Simulation summary

Mn3Pt (Pm-3m), spins up-up-down | DFT (PBEsol) | unit-cell edge length a: 3.653 Å | crystal density: 12.26 g/cm3 | average nearest-neighbour interatomic distance: 2.576 Å
ordered In<sub>0.25</sub>Ga<sub>0.75</sub>N (R3m) | r2SCAN meta-GGA | unit-cell edge length a: 3.269 Å | length of lattice vector c: 32.28 Å | crystal density: 6.336 g/cm3 | average nearest-neighbour interatomic distance: 1.963 Å | minimum first-shell coordination distance d<sub>min</sub> of In: 2.086 Å | longest In–X distance (X = first-shell neighbor): 2.173 Å
SnSSe (Ima2), Ima2 order with 71% unlike pairs | r2SCAN+D3(BJ) | unit-cell edge length a: 6.542 Å | unit-cell edge length b: 9.093 Å | length of lattice vector c: 6.303 Å | crystal density: 4.070 g/cm3 | average nearest-neighbour interatomic distance: 2.465 Å
Cd3Zn3Se5Te (P3m1), -0.8% biaxial strain in the (0001) plane | HSE06 hybrid DFT | unit-cell edge length a: 4.199 Å | length of lattice vector c: 21.01 Å | crystal density: 5.465 g/cm3 | average nearest-neighbour interatomic distance: 2.537 Å | minimum first-shell coordination distance d<sub>min</sub> of Se: 2.458 Å | longest Se–X distance (X = first-shell neighbor): 2.654 Å
CaTiPb2O6 (P4mm) | r2SCAN meta-GGA | unit-cell edge length a: 3.905 Å | length of lattice vector c: 9.251 Å | crystal density: 7.044 g/cm3 | average nearest-neighbour interatomic distance: 2.071 Å | minimum first-shell coordination distance d<sub>min</sub> of Ti: 1.733 Å | longest Ti–X distance (X = first-shell neighbor): 1.733 Å
HfZr<sub>2</sub>S<sub>2</sub>Se<sub>4</sub> (P3m1), -1.5% (0001) biaxial strain | r2SCAN+rVV10 | unit-cell edge length a: 3.680 Å | length of lattice vector c: 18.40 Å | crystal density: 5.699 g/cm3 | average nearest-neighbour interatomic distance: 2.616 Å | minimum first-shell coordination distance d<sub>min</sub> of Hf: 2.537 Å | longest Hf–X distance (X = first-shell neighbor): 2.664 Å
Ni<sub>2</sub>Fe<sub>3</sub> (P4/mmm) | r2SCAN meta-GGA | unit-cell edge length a: 2.506 Å | length of lattice vector c: 18.04 Å | crystal density: 8.351 g/cm3 | average nearest-neighbour interatomic distance: 2.502 Å | minimum first-shell coordination distance d<sub>min</sub> of Fe: 2.499 Å | longest Fe–X distance (X = first-shell neighbor): 2.630 Å
ordered W<sub>0.75</sub>Mo<sub>0.25</sub>O<sub>3</sub> (Pmm2), at 4 GPa | r2SCAN meta-GGA | unit-cell edge length a: 5.286 Å | unit-cell edge length b: 10.58 Å | length of lattice vector c: 3.920 Å | crystal density: 6.360 g/cm3 | average nearest-neighbour interatomic distance: 1.816 Å | minimum first-shell coordination distance d<sub>min</sub> of W: 1.758 Å
TeSe<sub>3</sub>O (P1), [010] axis strained uniaxially by +3% | DFT (PBEsol) | unit-cell edge length a: 4.041 Å | unit-cell edge length b: 6.422 Å | length of lattice vector c: 9.701 Å | crystal density: 5.180 g/cm3 | average nearest-neighbour interatomic distance: 2.246 Å | minimum first-shell coordination distance d<sub>min</sub> of O: 1.990 Å
Zr2TiPtS8 (P2/m) | HSE06+D3 | unit-cell edge length a: 6.144 Å | unit-cell edge length b: 3.561 Å | length of lattice vector c: 11.63 Å | crystal density: 4.450 g/cm3 | average nearest-neighbour interatomic distance: 2.470 Å | lattice parameter β (conventional cell): 90.25 degrees
SnTi<sub>2</sub> (P6<sub>3</sub>/mmc) | r2SCAN meta-GGA | unit-cell edge length a: 4.730 Å | length of lattice vector c: 5.621 Å | crystal density: 6.540 g/cm3 | average nearest-neighbour interatomic distance: 2.757 Å | minimum first-shell coordination distance d<sub>min</sub> of Ti: 2.731 Å | longest Ti–X distance (X = first-shell neighbor): 3.071 Å; vs experiment: a = 4.65 Å (hP6)
CH<sub>4</sub>N<sub>2</sub>O (P2<sub>1</sub>2<sub>1</sub>2), at 2 GPa | rVV10 (remark: doubtful) | unit-cell edge length a: 3.497 Å | unit-cell edge length b: 7.222 Å | ΔV/V<sub>0</sub>: -9.011 %
NbMoS<sub>4</sub> (Pmmn) | r2SCAN+D3(BJ) | unit-cell edge length a: 3.263 Å | unit-cell edge length b: 12.15 Å | length of lattice vector c: 5.654 Å | crystal density: 4.700 g/cm3 | average nearest-neighbour interatomic distance: 2.418 Å
Ni3Sn4 (C2/m) | r2SCAN meta-GGA | unit-cell edge length a: 12.18 Å | unit-cell edge length b: 4.059 Å | length of lattice vector c: 5.203 Å | crystal density: 8.708 g/cm3 | average nearest-neighbour interatomic distance: 2.585 Å | lattice parameter β (conventional cell): 105.1 degrees; vs experiment: a = 12.214, b = 4.06, c = 5.219 Å (diffraction, on the paper's own axes), density = 8.65 g/cm³ (298 K)
HfNi6Sb (P4/mmm) | r2SCAN meta-GGA | unit-cell edge length a: 3.701 Å | length of lattice vector c: 7.342 Å | crystal density: 10.78 g/cm3 | average nearest-neighbour interatomic distance: 2.606 Å
ordered PbMgS<sub>0.5</sub>Se<sub>1.5</sub> (P3m1) | HSE06 hybrid DFT | unit-cell edge length a: 4.191 Å | length of lattice vector c: 16.31 Å | crystal density: 4.899 g/cm3 | average nearest-neighbour interatomic distance: 2.641 Å
ordered TaTe<sub>1.75</sub>S<sub>0.25</sub> (Pm), +3% (001) biaxial strain | r2SCAN+D3(BJ) | unit-cell edge length a: 6.489 Å | unit-cell edge length b: 3.748 Å | length of lattice vector c: 13.50 Å | crystal density: 8.459 g/cm3 | average nearest-neighbour interatomic distance: 2.718 Å | minimum first-shell coordination distance d<sub>min</sub> of Ta: 2.455 Å
K3TaSeTe3 (R3m), -0.5% uniaxial strain along [0001] | HSE06 hybrid DFT | unit-cell edge length a: 12.32 Å | length of lattice vector c: 7.059 Å | crystal density: 4.078 g/cm3 | average nearest-neighbour interatomic distance: 2.808 Å | minimum first-shell coordination distance d<sub>min</sub> of Se: 2.357 Å | longest Se–X distance (X = first-shell neighbor): 2.357 Å
Sn<sub>3</sub>Mg<sub>3</sub>Se<sub>2</sub>Te<sub>4</sub> (C2/m), [001] axis strained uniaxially by +3% | HSE06 hybrid DFT | unit-cell edge length a: 18.50 Å | unit-cell edge length b: 4.252 Å | length of lattice vector c: 8.898 Å | crystal density: 5.372 g/cm3 | average nearest-neighbour interatomic distance: 2.886 Å | minimum first-shell coordination distance d<sub>min</sub> of Te: 2.921 Å
Sn<sub>5</sub>GaMg<sub>4</sub> (P4/mmm) | r2SCAN meta-GGA | unit-cell edge length a: 3.333 Å | length of lattice vector c: 21.03 Å | crystal density: 5.406 g/cm3 | average nearest-neighbour interatomic distance: 3.155 Å | minimum first-shell coordination distance d<sub>min</sub> of Ga: 3.153 Å | longest Ga–X distance (X = first-shell neighbor): 3.333 Å
ordered CdHf<sub>0.5</sub>Ti<sub>0.5</sub>O<sub>3</sub> (R3), [0001] axis strained uniaxially by +1.5% | HSE06 hybrid DFT | unit-cell edge length a: 5.358 Å | length of lattice vector c: 15.20 Å | crystal density: 7.214 g/cm3 | average nearest-neighbour interatomic distance: 2.016 Å | minimum first-shell coordination distance d<sub>min</sub> of Hf: 2.018 Å | longest Hf–X distance (X = first-shell neighbor): 2.139 Å
Ni<sub>8</sub>N (Fm-3m) | DFT (PBEsol) | unit-cell edge length a: 7.119 Å | crystal density: 8.902 g/cm3 | average nearest-neighbour interatomic distance: 1.984 Å | minimum first-shell coordination distance d<sub>min</sub> of N: 1.832 Å | longest N–X distance (X = first-shell neighbor): 1.832 Å; vs experiment: Ni8N (Fm-3m): a = 7.25 Å (film, electron diffraction)
CdAsP (C2), at 1 GPa | r2SCAN meta-GGA | unit-cell edge length a: 7.379 Å | unit-cell edge length b: 5.649 Å | length of lattice vector c: 6.351 Å | crystal density: 5.737 g/cm3 | average nearest-neighbour interatomic distance: 2.490 Å | minimum first-shell coordination distance d<sub>min</sub> of Cd: 2.838 Å
orthorhombic BaSi<sub>2</sub> (Pnma), -1.5% (010) biaxial strain | r2SCAN meta-GGA | unit-cell edge length a: 8.906 Å | unit-cell edge length b: 6.816 Å | length of lattice vector c: 11.42 Å | crystal density: 3.708 g/cm3 | average nearest-neighbour interatomic distance: 2.718 Å | minimum first-shell coordination distance d<sub>min</sub> of Si: 2.378 Å; vs experiment: BaSi2 (Pnma): a = 8.92, b = 6.75, c = 11.57 Å (diffraction, on the paper's own axes); unstrained BaSi2 (orthorhombic BaSi2 type, Pnma): density = 3.54 g/cm³
ordered HgSe<sub>0.125</sub>S<sub>0.375</sub>Te<sub>0.5</sub> (C2) | r2SCAN meta-GGA | unit-cell edge length a: 8.904 Å | unit-cell edge length b: 12.53 Å | length of lattice vector c: 8.904 Å | crystal density: 7.657 g/cm3 | average nearest-neighbour interatomic distance: 2.656 Å | lattice parameter β (conventional cell): 90.01 degrees
MnCa<sub>2</sub>S<sub>3</sub> (C2/m) | DFT (PBEsol) | unit-cell edge length a: 6.709 Å | unit-cell edge length b: 3.856 Å | length of lattice vector c: 9.358 Å | crystal density: 3.173 g/cm3 | average nearest-neighbour interatomic distance: 2.689 Å | lattice parameter β (conventional cell): 90.16 degrees
CsIBr (Cm) | DFT (PBEsol) | unit-cell edge length a: 20.22 Å | unit-cell edge length b: 6.953 Å | length of lattice vector c: 9.392 Å | crystal density: 3.789 g/cm3 | average nearest-neighbour interatomic distance: 3.120 Å | lattice parameter β (conventional cell): 115.6 degrees
Ge<sub>2</sub>Bi<sub>2</sub>Te<sub>5</sub> (Cm) | HSE06 hybrid DFT | unit-cell edge length a: 13.72 Å | unit-cell edge length b: 6.133 Å | length of lattice vector c: 9.693 Å | crystal density: 6.718 g/cm3 | average nearest-neighbour interatomic distance: 2.839 Å | lattice parameter β (conventional cell): 133.3 degrees; vs experiment: Ge2Bi2Te5 (trigonal, P-3m1): density = 7.28 g/cm³ (87 K, calculated from lattice parameters)
MgLa2MnO6 (R-3) | DFT (PBEsol) | unit-cell edge length a: 5.490 Å | length of lattice vector c: 13.16 Å | crystal density: 6.573 g/cm3 | average nearest-neighbour interatomic distance: 2.006 Å
C<sub>16</sub>H<sub>10</sub>ZnN<sub>4</sub>O<sub>2</sub> (P-1) | HSE06+D3 | unit-cell edge length a: 3.855 Å | unit-cell edge length b: 8.435 Å | length of lattice vector c: 10.44 Å | crystal density: 1.786 g/cm3 | average nearest-neighbour interatomic distance: 1.195 Å | minimum first-shell coordination distance d<sub>min</sub> of O: 1.275 Å
Heusler-type Mn<sub>3</sub>Si, [111] axis strained uniaxially by +0.5% | DFT (PBEsol) (remark: doubtful) | unit-cell edge length a: 5.571 Å | crystal density: 7.412 g/cm3 | average nearest-neighbour interatomic distance: 2.409 Å | minimum first-shell coordination distance d<sub>min</sub> of Mn: 2.409 Å | longest Mn–X distance (X = first-shell neighbor): 2.422 Å | average Poisson strain: -0.116 %; vs experiment: unstrained Mn3Si (BiF3 type, Fm-3m): a = 5.722 Å (superstructure cell); unstrained Mn3Si (low temperature form, Fm-3m): density = 6.71 g/cm³ (pycnometry)
VLuNO (P4/mmm), +4.5% (001) biaxial strain | HSE06 hybrid DFT | unit-cell edge length a: 3.400 Å | length of lattice vector c: 4.422 Å | crystal density: 8.312 g/cm3 | average nearest-neighbour interatomic distance: 2.211 Å | minimum first-shell coordination distance d<sub>min</sub> of O: 2.211 Å | longest O–X distance (X = first-shell neighbor): 2.404 Å